CuHg2InSe4 (space group No. 8) by HSE06 → calculated energy band gap 0.2 eV
AlInCl6 (space group No. 15) by HSE06+D3(BJ) → calculated energy band gap 5.1 eV
Y6Sc2O (space group Fm-3m) by TM → calculated energy band gap 0.0 eV
Pd4Ag3Al (space group No. 139) by BLYP → calculated energy band gap 0.0 eV
CaRh3Ge2 (space group No. 191) by PBEsol+DMFT → calculated energy band gap 0.0 eV
ZrTa2NiSi4 (space group No. 25), P = 3 GPa by HSE06 → calculated energy band gap 0.0 eV
CaSn2Te3 (space group No. 164) by HSE06 → calculated energy band gap 1.0 eV
CdPb3S3Se (space group No. 160) by HSE06 → calculated energy band gap 1.1 eV
Al5PAs3Sb (space group No. 5), C2 site ordering, fraction of unlike pairs = 50% by HSE06 → calculated energy band gap 1.9 eV
Ag3Rh3Ir6Al4 (space group No. 8) by PBEsol → calculated energy band gap 0.0 eV
V2IrRh (space group No. 65), +1.8% [100]/[001] shear strain by HISS → calculated energy band gap 0.0 eV
Mg3HfIr8 (space group No. 156), lattice fixed to that of Mg3HfCo8 by PBEsol → calculated energy band gap 0.0 eV
Ta2GaC MAX phase (space group P63/mmc), +2% biaxial strain in the (0001) plane by PBEsol → calculated energy band gap 0.0 eV
Nb4AlGeC2 (space group P-6m2) by r²SCAN → calculated energy band gap 0.0 eV
Bi2AsTe (space group No. 166) by HSE06 → calculated energy band gap 0.0 eV
Pt5SSe8Te (space group No. 156), ε_biax = +2% in the (0001) plane by MN12-SX → calculated energy band gap 0.0 eV
Ag2CO3 (space group P21/m), -1% uniaxial strain along [001] by evGW@r2SCAN → calculated energy band gap 2.8 eV [observed: unstrained Ag2CO3 (monoclinic, P21/m): band gap = 2.5 eV]
LaTaO4 (space group No. 141) by rSCAN → calculated energy band gap 5.0 eV
MnS2 (space group No. 42) by vdW-DF-cx → calculated energy band gap 0.0 eV [observed: MnS2 (Pa-3): band gap = 2.0 eV (approximate value quoted from Zhou et al.)]
Zr3O (space group No. 182) by TASK → calculated energy band gap 0.0 eV
alpha-GeTe (space group No. 160), +4.5% [1-100]/[11-20] shear strain by LDA (remark: doubtful: the gap is so narrow that the bands may be crossed or inverted) → calculated energy band gap 0.1 eV [observed: unstrained GeTe (R3m): optical gap = 0.5 eV]
SnGe11 (space group No. 21) by MVS → calculated energy band gap 0.9 eV
Rb3CrH6 (space group No. 225) by r²SCAN → calculated energy band gap 2.9 eV
C5H6N2O5 (space group No. 2), P = 2 GPa by DD-RSH-CAM → calculated energy band gap 4.9 eV